Computed values

Crystal, Symmetry, Case, Method, Remark, Result, experimental value
MoIn32Sn15Te16, P-4, -, r2SCAN+rVV10, -, magnetic moment per atom 0.00 μ_B/atom, -
MnP-type WP, Pnma, -, DFT (LDA), -, bulk modulus B 251 GPa, -
RbSc8Cl8, R-3m, -, r2SCAN+rVV10, the magnetic order is undecided, magnetic moment per atom 0.29 μ_B/atom, -
Ca₁₅Eu(O₂)₁₆, "Cm, monoclinic", -, hybrid DFT (HSE06), -, calculated Eg 2.28 eV, -
In₃AlP₄, "P4̄3m, cubic", -, DD-RSH-CAM with spin-orbit coupling, -, calculated Eg 2.05 eV, "In3AlP4 (alloy, P63mc): band gap = 2.05 eV (nanostructure, 300 K, cathodoluminescence)"
Tl₂Cd₃ZnO₄(BO₃)₂ (201), "Pbam, orthorhombic", -, DFT (r2SCAN), -, surface formation energy 0.60 J/m², -
Li₃₁MnO₈SCl₁₅, "P4mm, tetragonal", -, PBE0, -, calculated Eg 5.39 eV, -
orthorhombic barium orthosilicate, "Pnma, orthorhombic", -, hybrid DFT (HSE06), -, formation energy from the elements -3.09 eV atom⁻¹, formation enthalpy = -2287.8 kJ/mol (298 K)
HgIn₂GeN₄, "I4̄2m, tetragonal", -, r2SCAN+rVV10, -, formation energy from the elements 0.02 eV atom⁻¹, -
Sr₂TaVO₆, "I4/mmm, tetragonal", -, r2SCAN+U, -, magnetic moment per atom 0.00 μ_B/atom, -
tellurium dioxide (TeO₂), "Ia3̄, cubic", -, DFT (r2SCAN), -, calculated Eg 1.68 eV, "TeO2 (α, P41212): optical gap = 3.75 eV"
Zr₂Sn, "P6₃/mmc, hexagonal", -, DFT (r2SCAN), -, magnetic moment per atom 0.00 μ_B/atom, -
dititanium oxide (Ti₂O), "Fd3̄m, cubic", -, DFT (r2SCAN), -, calculated Eg 0.00 eV, -
YNi4Si, Cmmm, "(221) surface, no spin", DFT (r2SCAN), -, workfunction 3.95 eV, -
MoAs₂₃Te₁₂Se₂₄, "Pm, monoclinic", -, vdW-DF-cx, -, atomic volume 24.7 Å^3/atom, -
Ca3Lu2Ge3O12, Ia-3d, -, "a hybrid's calculation of manganese's light (HSE06 ΔSCF on r2SCAN+U's structure, scaled to measurement)", -, Eem(Mn²⁺) 2.12 eV, -